DFT results

r2SCAN run on Ag3PS4 in P-43m, +1.5% biaxial strain in the (111) plane finished: E_strained − E_unstrained = 2.107 meV atom⁻¹, mean biaxial stress (tension positive) = 1.028 GPa
PBEsol run on Cu2AlBSe4 in I-4 finished: static dielectric constant ε0 = 11
PET-MAD-S 1.6 (machine-learned potential) run on Ag4Al3 in Immm, +2% biaxial strain in the (001) plane, other dimensions held finished: E_strained − E_unstrained = 7.276 meV atom⁻¹, mean biaxial stress (tension positive) = 3.396 GPa
MS2 run on GeHfO3 in P21/m (remark: doubtful) finished: reciprocal of the direction-averaged inverse hole effective mass = 1.472 m_e
r2SCAN run on SrZnO2 in P3121 finished: reciprocal of the direction-averaged inverse hole effective mass = 2.454 m_e
PET-OMAD-S (machine-learned potential) run on MgPb2SSe2 in P-3m1 (remark: without LO-TO splitting) finished: highest optical phonon frequency at Γ = 246 cm^-1
PBEsol+D3(BJ) run on Zn2GeO4 in I-42m (remark: doubtful: it includes the strain energy of another functional's geometry) finished: formation energy from the elements = -1.6 eV/atom
PBEsol run on Ba2La4SO7 in R3m (remark: doubtful: the cell and its end members may not have kept one structure) finished: mixing energy relative to BaLa2O4 and BaLa2S4 in the Fd-3m structure = 22.72 meV atom⁻¹
HISS run on Ag2HgSnSe4 in I-42m finished: calculated energy gap = 0.8 eV
r2SCAN run on Sn2Pb3Se2Te3 in R3m finished: lattice parameter a = 4.474 angstrom, c lattice constant = 54.76 angstrom, D_calc = 7.345 g cm⁻³, nearest-neighbor distance averaged over all atoms = 3.128 angstrom
PBEsol run on CdAlAsSe in R3m, -3% biaxial strain in the (0001) plane finished: calculated minimum direct energy gap = 0.916 eV
optPBE-vdW run on InSbS4 in P2/m, -1.5% uniaxial strain along [010] finished: volume per atom = 24 Å³ per atom
PBEsol run on Ca2BiCl in R-3m finished: formation energy from the elements = -1.4 eV/atom
r2SCAN+D3(BJ)-ATM+SOC run on In5P4Sb in Imm2 finished: calculated minimum direct energy gap = 0.340 eV
r2SCAN run on HfNi5 in F-43m finished: formation energy from the elements = -0.3 eV/atom
r2SCAN run on cubic BaNbO3 finished: density of states within about 0.4 eV of the Fermi energy = 0.254 states/eV per atom, G_VRH = 99.62 GPa, isotropic Young's modulus in the Voigt–Reuss–Hill (VRH) scheme = 253.5 GPa, single-crystal elastic constant C11 = 346.3 GPa, single-crystal elastic constant C12 = 105.0 GPa, single-crystal elastic constant C44 = 87.61 GPa
rMS-RPBEl run on Y4Ir2AgAuC2 in I4/mmm finished: volume per atom = 19 Å³ per atom
LDA run on cinnabar-type CdTe in P3121, +1% uniaxial strain along [1-100] finished: volume per atom = 29 Å³ per atom [experimental value: unstrained CdTe (F-43m): volume 34.01 Å³/atom (diffraction)]
PBEsol run on Si5CGe4 in R3m, -1% uniaxial strain along [0001] (remark: without LO-TO splitting) finished: highest optical phonon frequency at Γ = 742 cm^-1
optPBE-vdW run on Rb2InAlS4 in P2/m finished: conduction-band effective mass = 0.37 m_e
r2SCAN run on Bi2GeO5 in Cmc21, +0.75% biaxial strain in the (100) plane finished: lattice parameter a = 15.64 angstrom, cell parameter along the b axis = 5.561 angstrom, c lattice constant = 5.442 angstrom, D_calc = 8.009 g cm⁻³, nearest-neighbor distance averaged over all atoms = 1.954 angstrom, shortest Ge nearest-neighbour distance = 1.731 angstrom [experimental value: Bi2GeO5 (Cmc21): a = 15.667, b = 5.493, c = 5.376 Å (diffraction, on the paper's own axes)]
r2SCAN+D3(BJ)-ATM run on KNaPH in P3m1 finished: minimum optical phonon frequency ω_min at the Γ point (imaginary modes negative) = 86.61 cm^-1, average high-frequency dielectric constant = 4.254, n_avg (long-wavelength limit, mean over directions) = 2.062
PBEsol run on SrCa2In2As4 in C2/m (remark: doubtful: the gap is so narrow that the bands may be inverted) finished: conduction-band effective mass = 0.29 m_e
PET-MAD-S 1.6 (machine-learned potential) run on Pd3Zn in Pm-3m (remark: without LO-TO splitting) finished: highest optical phonon frequency at Γ = 229 cm^-1
PBEsol run on Ba2BiSbO6 in C2/m, +1% uniaxial strain along [100] finished: volume per atom = 16 Å³ per atom [experimental value: unstrained Ba2BiSbO6 (C2/m): volume 15.54 Å³/atom (diffraction)]
PBEsol run on PbNbP2O8 in C2/m finished: volume per atom = 14 Å³ per atom
HSE06 run on In4Ga2P3As3 in P3m1, at 2 GPa finished: dilatation ΔV/V = -2.765 %
HSE06 run on Rb2Ga2Br5Cl in P1 (remark: doubtful: it includes the strain energy of another functional's geometry) finished: mixing energy relative to RbGaCl3 and RbGaBr3 in the C2/m structure = -0.048 meV atom⁻¹
r2SCAN run on In4P3Bi in Amm2 finished: minimum optical phonon frequency ω_min at the Γ point (imaginary modes negative) = 23.63 cm^-1
AM05 run on Sc3LiIn3Si2 in P-62m, on the lattice of Sc3CuIn3Si2 finished: density of states within about 0.2 eV of the Fermi energy = 0.469 states/eV per atom
N12 run on Al2BAs3 in P3m1, +1% uniaxial strain along [0001], other dimensions held finished: E_strained − E_unstrained = 1.119 meV atom⁻¹, uniaxial tensile stress (negative in compression) = 1.971 GPa
HISS run on CsBa2O6At in R-3 finished: single-crystal elastic constant C13 = 19.53 GPa, single-crystal elastic constant C33 = 77.79 GPa, single-crystal elastic constant C44 = 16.59 GPa, Poisson's ratio (Hill) = 0.322, longitudinal wave velocity of the polycrystalline aggregate = 3.466 km/s, vt (polycrystal) = 1.775 km/s